Compound & Symmetry & Method & Volume [Å³/atom] & experiment \\
\hline
Cu & Fm-3m & HSE06 & 12.0 & volume = 11.83 Å³/atom (diffraction) \\
CrB-type YSi & - & r²SCAN+D4 & 21.6 & - \\
211 MAX phase Ta2AlC & - & HSE06 & 14.2 & - \\
alpha-SrAl2O4 & - & r²SCAN+D4 & 13.6 & volume = 13.71 Å³/atom (diffraction) \\
La3LuSe6 & Pnnm, orthorhombic & r²SCAN+D4 & 27.1 & volume = 26.68 Å³/atom (193 K, diffraction) \\
pyrite-type SiAs2 & - & OFR2 & 18.3 & volume = 18.21 Å³/atom (diffraction) \\
graphite (C) & P63/mmc & PBE+D3 & 8.9 & volume = 8.82 Å³/atom (diffraction) \\
thio-LISICON Li4GeS4 & - & PBEsol & 18.2 & volume = 18.59 Å³/atom (diffraction) \\